First-principles data

Hf2TiSSe5 (P3m1), +1.5% biaxial strain in the (0001) plane; r2SCAN+D3(BJ); average volume per atom: 24 Å^3/atom
VNi7Ge2 (I4/mmm), under an applied pressure of 2 GPa; r2SCAN; unit-cell parameter a: 3.551 Å; c-axis lattice parameter: 19.25 Å; mass density: 8.307 g/cc; average nearest-neighbor distance: 2.379 Å; minimum distance from Ni to its nearest neighbors: 2.342 Å; longest Ni–X distance (X = first-shell neighbor): 2.511 Å
WGe (P4/nmm); PBEsol; ΔHf: 0.0 eV/atom
Zr2PbP (P6_3/mmc), (10-10) in-plane biaxial strain of -1%; BLYP; computed bandgap: 0.0 eV
InAlO3 (R3c); HSEsol; computed lowest direct band-gap energy E_dir: 4.032 eV
Co3PdNi2 (P2/m); LDA (remark: doubtful: it includes the strain energy of another functional's geometry); ΔHf: 0.1 eV/atom
Fe2Pd8Ir (C2/m); PBEsol; density of states N(E) averaged over approximately EF ± 0.4 eV: 1.083 states/eV per atom; spin polarization near EF: -17.71 %; largest atomic spin magnetic moment: 3.164 μ_B
scheelite gadolinium orthoarsenate; HSE06; average volume per atom: 12 Å^3/atom
Cd2Hg3Te5 (I-4m2); r2SCAN; incompressibility: 40 GPa
anti-CdI2-type tantalum hemicarbide, +3% biaxial (11-20) strain at constant perpendicular cell length; r2SCAN; average nearest-neighbor distance: 2.213 Å; minimum distance from Ta to its nearest neighbors: 2.213 Å; longest Ta–X distance (X = first-shell neighbor): 2.249 Å
Sn2AsTeSe3 (C2); PBEsol; computed bandgap: 0.0 eV
C6H11NO2 (P-1); rVV10 (remark: doubtful: the cell isn't fully relaxed); conduction-band effective mass: 2.61 m_0
VAu3 (Pm-3m), two-up, two-down spin sequence; PBEsol+SOC; magnetic moment per atom: 0.0 μ_B/atom
β-UCdO4, +1.6% uniaxial deformation along [001]; r2SCAN; unit-cell parameter a: 6.841 Å; lattice parameter b: 6.995 Å; c-axis lattice parameter: 3.583 Å; mass density: 8.028 g/cc; average nearest-neighbor distance: 2.070 Å; minimum distance from U to its nearest neighbors: 1.935 Å; vs observed: UCdO4 (Cmmm): a = 6.849 Å (X-ray powder diffraction, on the paper's own axes)
Pb2ZrSnO6 (Pmm2), +2% biaxial strain in the (001) plane; HSE06; longest Sn–X distance (X = first-shell neighbor): 2.117 Å; perpendicular strain ε⊥ along the (001) normal: -1.569 %
Pt7Co4 (P-1); PBEsol; average volume per atom: 14 Å^3/atom
CaMgPH (R-3m), (0001) in-plane biaxial strain of +2%; HSE06; computed lowest direct band-gap energy E_dir: 3.137 eV; harmonic average of the effective mass of holes over crystal directions: 0.433 m_0; E_strain: 5.682 meV/atom; mean in-plane normal stress in the tension-positive convention: 2.478 GPa
NaAl2S3I (Cm), on the lattice of AgAl2S3I; r2SCAN (remark: doubtful); harmonic average of the effective mass of holes over crystal directions: 0.789 m_0
Ba4PtAu (C2/m); r2SCAN; density of states N(E) averaged over approximately EF ± 0.2 eV: 0.701 states/eV per atom; Voigt–Reuss–Hill shear modulus: 6.23 GPa; E_VRH: 16.22 GPa; Poisson's ratio (Voigt–Reuss–Hill average): 0.302; polycrystalline longitudinal elastic wave velocity vl: 2.016 km s⁻¹; vt (polycrystal): 1.074 km s⁻¹
MoCu3Se4 (P-43m); PET-OMat-S (machine-learned potential); ΔHf: -0.3 eV/atom
Rb4MoS4 (P-43m); r2SCAN; average volume per atom: 33 Å^3/atom
rutile vanadium dioxide (P4_2/mnm), ε = +2.4% along [110], all other strain components zero; HSE06; magnetic moment per atom: 0.3 μ_B/atom
CaCd3Se2Te2 (P3m1); WC; computed lowest direct band-gap energy E_dir: 0.584 eV
Hf2MoSnTe6S2 (P2/m); HSE06; computed bandgap: 0.0 eV
CuAuSn (I4/mmm), (001) in-plane biaxial strain of +3%; SevenNet-l3i5 (machine-learned potential); average volume per atom: 19 Å^3/atom
AgAuNiIn (P3m1); rev-vdW-DF2; density of states N(E) averaged over approximately EF ± 0.2 eV: 0.543 states/eV per atom; mean Fermi velocity ⟨vF⟩: 5.521 10⁵ m/s
Ti2Al2WRu3 (P4mm); HSE06; computed bandgap: 0.0 eV
1T-PtS2 (P-3m1), +1% biaxial strain in the (10-10) plane; LDA; average volume per atom: 17 Å^3/atom; vs observed: unstrained PtS2 (P-3m1): volume 18.26 Å³/atom (diffraction)
Ti2CrN (P63/mmc); RPA@PBEsol (remark: doubtful: it includes the strain energy of another functional's geometry); ΔHf: -0.8 eV/atom
SrCoAl2 (P21/m); PBEsol; density of states N(E) averaged over approximately EF ± 0.4 eV: 0.730 states/eV per atom; Voigt–Reuss–Hill shear modulus: 39.83 GPa; E_VRH: 97.23 GPa; Poisson's ratio (Voigt–Reuss–Hill average): 0.220; polycrystalline longitudinal elastic wave velocity vl: 5.183 km s⁻¹; vt (polycrystal): 3.104 km s⁻¹
Ba2AgNiSb2 (P-6m2); rev-vdW-DF2; density of states N(E) averaged over approximately EF ± 0.2 eV: 0.622 states/eV per atom; spin polarization near EF: -21.87 %; largest atomic spin magnetic moment: 0.158 μ_B
hexagonal iron germanide (P6/mmm); PBEsol+SOC; magnetic moment per atom: 0.7 μ_B/atom; vs observed: FeGe (cubic B20, P213): saturation moment per atom 0.5 μB